With rev-vdW-DF2, we obtain for C2 Ge1 Si1 (No. 187) ((10-10) plane strained biaxially by -2.25%, remaining dimensions unchanged) (remark: without LO-TO splitting) a maximum zone-center phonon frequency (no LO-TO splitting) of 955 cm-1.
With PBEsol, we obtain for Mg3 S5 Zn2 (No. 139) (remark: without LO-TO splitting) a maximum zone-center phonon frequency (no LO-TO splitting) of 328 cm-1.
With PBE+D3(BJ), we obtain for Pt1 S2 (No. 164) (-1.5% [11-20] uniaxial strain, lateral dimensions fixed) (remark: without LO-TO splitting) a maximum zone-center phonon frequency (no LO-TO splitting) of 336 cm-1. Measurements on Pt1 S2 (P-3m1) find a highest zone-centre phonon of 343 cm⁻¹ (film, Raman).
Calculations on Al2 N1 P1 (No. 160) (+1% [1-100] uniaxial strain, lateral dimensions fixed) with PBEsol (remark: without LO-TO splitting) yield a maximum zone-center phonon frequency (no LO-TO splitting) of 636 cm-1.
With GFN1-xTB (tight binding), we obtain for Ge1 Si1 (No. 8) ((010) plane strained biaxially by +0.8%) (remark: without LO-TO splitting) a maximum zone-center phonon frequency (no LO-TO splitting) of 424 cm-1. In the lab, Si0.5Ge0.5 (diamond-type random alloy, Fd-3m) shows a highest zone-centre phonon of 490 cm⁻¹ (film, 300 K, Raman scattering).
Calculations on C1 Cd1 N2 (No. 166) with PBEsol (remark: without LO-TO splitting) yield a maximum zone-center phonon frequency (no LO-TO splitting) of 2042 cm-1.
Calculations on S4 Ta1 W1 (No. 187) with PBE+D3(BJ) (remark: without LO-TO splitting) yield a maximum zone-center phonon frequency (no LO-TO splitting) of 417 cm-1.
With PBEsol, we obtain for ilmenite-type LiTaO3 (remark: without LO-TO splitting) a maximum zone-center phonon frequency (no LO-TO splitting) of 777 cm-1.
Calculations on Ge5 Si3 (No. 215) with GFN1-xTB (tight binding) (remark: without LO-TO splitting) yield a maximum zone-center phonon frequency (no LO-TO splitting) of 327 cm-1.
Calculations on D022 TaAl3 with PET-OMAD-S (machine-learned potential) (remark: without LO-TO splitting) yield a maximum zone-center phonon frequency (no LO-TO splitting) of 340 cm-1.
With PBEsol, we obtain for WC-type TaC (P-6m2) (remark: without LO-TO splitting) a maximum zone-center phonon frequency (no LO-TO splitting) of 520 cm-1.
With r2SCAN, we obtain for Cd2 Mg2 Se3 Te1 (No. 156) ((0001) plane strained biaxially by +3.6%) (remark: without LO-TO splitting) a maximum zone-center phonon frequency (no LO-TO splitting) of 294 cm-1.
Calculations on Ca3 La3 Sn2 (No. 47) with PET-MAD-S 1.6 (machine-learned potential) (remark: without LO-TO splitting) yield a maximum zone-center phonon frequency (no LO-TO splitting) of 200 cm-1.
With PBEsol, we obtain for MgCd2Te3 (P3m1) (remark: without LO-TO splitting) a maximum zone-center phonon frequency (no LO-TO splitting) of 256 cm-1.
With PBE, we obtain for Ga3 In1 P4 (No. 38) (in the InGa3As4 lattice) (remark: without LO-TO splitting) a maximum zone-center phonon frequency (no LO-TO splitting) of 302 cm-1.
Calculations on GeTaCSn (Pmm2) with PBE (remark: without LO-TO splitting) yield a maximum zone-center phonon frequency (no LO-TO splitting) of 581 cm-1.